Computed values

ScGe2SbTe5 (space group P3m1)
functional: WC
computed direct gap Eg,dir: 0.421 eV

TiTaNbN3 (space group Imm2), +1% uniaxial strain along [010], other dimensions held
functional: PBEsol
D(E) averaged from about 0.2 eV below to about 0.2 eV above EF: 0.407 states/eV per atom
strain energy per atom: 2.270 meV/atom
uniaxial tensile stress (negative in compression): 7.003 GPa

HfZr5C3N3 (space group Cm)
functional: WC
enthalpy of formation: -1.65 eV per atom

AlCuPt (space group Imma, #74)
functional: PBEsol
D(E) averaged from about 0.2 eV below to about 0.2 eV above EF: 0.354 states/eV per atom

PtTi3 (space group Pm-3n, #223), +3% strain applied along the [111] axis
functional: rev-vdW-DF2
computed band-gap energy: 0.00 eV
lab value: unstrained PtTi3 (Pm-3n): band gap 0 eV (a metal, no gap)

GeBi2S2Te2 (space group Imm2, #44)
functional: PET-MAD-S 1.6 (machine-learned potential)
average volume per atom: 30.5 Å³ per atom

RuTa (space group P4/mmm, #123), (001) biaxial strain, ε = +1%
functional: PBEsol
D(E) averaged from about 0.2 eV below to about 0.2 eV above EF: 1.038 states/eV per atom
mean Fermi velocity ⟨vF⟩: 4.615 10⁵ m/s

K2AgInCl6 (space group Fm-3m)
functional: PBEsol
ρ: 3.155 g/cc
average nearest-neighbour interatomic distance: 2.748 Å
a: 10.26 Å
K-site bond length averaged over the 12 nearest neighbours: 3.629 Å

Co9Ru2Mn4Si5 (space group R-3m, #166)
functional: PBE
largest on-site spin moment: 3.030 Bohr magnetons

WTiK2O6 (space group Amm2, #38)
functional: SevenNet-0 (machine-learned potential)
minimum optical phonon frequency ω_min at the Γ point (imaginary modes negative): 81.03 cm^-1

ReSnTe4 (space group P3m1)
functional: rev-vdW-DF2
D(E) averaged from about 0.2 eV below to about 0.2 eV above EF: 0.863 states/eV per atom

LiNbO2 (space group P63/mmc), at 3 GPa
functional: r²SCAN
(V − V0)/V0: -1.813 %

NbHf3O8 (space group P-4m2, #115)
functional: PBEsol
enthalpy of formation: -3.34 eV per atom

Ag6SnSb (space group Pmm2)
functional: PBEsol
distance from Ag to its farthest first-shell neighbor: 3.093 Å

Pb2SbAsTe5 (space group P3m1, #156)
functional: rev-vdW-DF2
average volume per atom: 32.0 Å³ per atom

Mo2IrCo (space group P3m1), -0.5% biaxial strain in the (0001) plane
functional: PBEsol
computed band-gap energy: 0.00 eV

orthorhombic tridymite (SiO2) (space group C2221, #20), (001) biaxial strain, ε = +0.75%
functional: PBE
computed band-gap energy: 6.33 eV
lab value: unstrained SiO2 (quartz, P3121): band gap 9.0 eV (approximate)

GeSiCSn (space group Cm, #8), (100) biaxial strain, ε = +0.75%
functional: PBE
distance from Ge to its farthest first-shell neighbor: 2.705 Å
lattice strain perpendicular to the (100) planes: -0.356 %

ilmenite-type MnSnO3 (space group R-3)
functional: LDA
largest on-site spin moment: 4.722 Bohr magnetons

hexagonal BaTiO3 (space group P63/mmc), -1% biaxial strain in the (0001) plane
functional: rigid-ion Morse (force field)
average volume per atom: 13.1 Å³ per atom
lab value: unstrained BaTiO3 (P63/mmc): volume 13.21 Å³/atom (296 K, diffraction)

PbGe7 (space group Pmm2)
functional: GFN1-xTB (tight binding)
θD from the mean sound velocity: 242.6 K

Zn5MgO6 (space group R3, #146)
functional: SevenNet-l3i5+D3(BJ) (machine-learned potential)
Voigt–Reuss–Hill shear modulus: 37.83 GPa
VRH-averaged elastic modulus E: 103.7 GPa
stiffness matrix element C11: 189.0 GPa
stiffness matrix element C12: 117.3 GPa
stiffness matrix element C13: 100.6 GPa
stiffness matrix element C33: 186.2 GPa

Pb3SSeTe (space group P3m1, #156)
functional: MS2
average volume per atom: 29.3 Å³ per atom

MnSe (space group P63/mmc, #194)
functional: r²SCAN
net magnetization: 0.00 μB/atom

ordered Cd0.5Zn0.5Se (space group P3m1, #156)
functional: SevenNet-l3i5+D3(BJ) (machine-learned potential)
Voigt–Reuss–Hill shear modulus: 13.97 GPa
VRH-averaged elastic modulus E: 38.57 GPa
E − E(R3m): 9.34 meV/atom
ν (Hill average): 0.380
longitudinal sound speed in the polycrystalline material: 3.648 km/s
polycrystalline shear wave velocity: 1.605 km/s

CoYSrO4 (space group Cmmm, #65), ordered Amm2 structure with 67% unlike-atom pairs
functional: PBEsol
ρ: 6.089 g/cc
average nearest-neighbour interatomic distance: 2.016 Å
a: 5.270 Å
lattice parameter b: 11.79 Å
c-axis length: 5.258 Å

alpha-SnO, (001) biaxial strain, ε = +1%
functional: vdW-DF
remark: doubtful: it relaxed to a cell whose proportions differ from the given one's by over 8%
computed direct gap Eg,dir: 1.723 eV
lab value: unstrained SnO (P4/nmm): smallest direct gap 2.27 eV

ScBa2NbO6 (space group P4/mmm)
functional: PBEsol
enthalpy of formation: -3.17 eV per atom

TaScBa2O6 (space group Pmm2, #25), -1.5% strain applied along the [100] axis
functional: r²SCAN
strain energy per atom: 3.045 meV/atom
uniaxial tensile stress (negative in compression): -4.456 GPa

montroydite (HgO) (space group Pnma, #62), +2.25% [001]/[100] shear strain
functional: PBE+D3
mh* (harmonic average over directions): 1.298 mₑ
strain energy per atom: 0.246 meV/atom
σ_shear: 0.197 GPa

InAuCa6 (space group C2/m, #12)
functional: PBE
D(E) averaged from about 0.2 eV below to about 0.2 eV above EF: 1.015 states/eV per atom

Fe7Mo (space group P-6m2), at 4 GPa
functional: LDA+SOC
D(E) averaged from about 0.2 eV below to about 0.2 eV above EF: 1.101 states/eV per atom